Simulation summary

Q: What does r2SCAN+rVV10 give for VMnAs2 (space group P-3m1)?
A: The ΔE<sub>f</sub> is -0.54 eV atom⁻¹.

Q: What does DFT (PBE) give for MgMoO<sub>4</sub>·H<sub>2</sub>O (space group No. 2)?
A: The cell volume per atom is 12.3 Å³ per atom.
In the lab, it shows a volume of 11.79 Å³/atom (diffraction).

Q: What does r2SCAN+rVV10 give for CuAu-I AlGaAs<sub>2</sub>?
A: The ρ is 4.53 g/cm^3, the E<sub>hull</sub> (compound itself excluded from the hull) is 4 meV atom⁻¹ and the cohesive energy E<sub>c</sub> is 3.74 eV atom⁻¹.

Q: What does r2SCAN meta-GGA give for Co<sub>7</sub>FeMn<sub>4</sub>Si<sub>4</sub> (space group No. 25)?
A: The cell volume per atom is 11.0 Å³ per atom.

Task: estimate the r2SCAN+rVV10 result for MgBa<sub>2</sub>Cl<sub>6</sub> (space group No. 87).
Answer: ΔE<sub>f</sub> -2.73 eV atom⁻¹

Task: estimate the r2SCAN meta-GGA result for CaAuBi (space group R3m).
Answer: net magnetization 0.00 μ_B/atom

Task: estimate the DFT (PBE) result for YNaTe<sub>2</sub> (space group No. 166).
Answer: net magnetization 0.00 μ_B/atom

Task: estimate the PBE0 result for Cs2RbBiF6 (space group Fm-3m).
Answer: net magnetization 0.00 μ_B/atom